[r²SCAN] Sr3Sc2O5Se [P4/mmm, No. 123]: volume = 16.6 Å³ per atom
[r²SCAN] Sc2Co5GaB2 [P4/mbm, No. 127]: volume = 11.1 Å³ per atom
[PBEsol] NbCoB2 [Pnma, No. 62]: volume = 9.4 Å³ per atom [experiment: volume 9.72 Å³/atom (diffraction)]
[r²SCAN+rVV10] K2PdAs2 [Cmcm]: volume = 27.4 Å³ per atom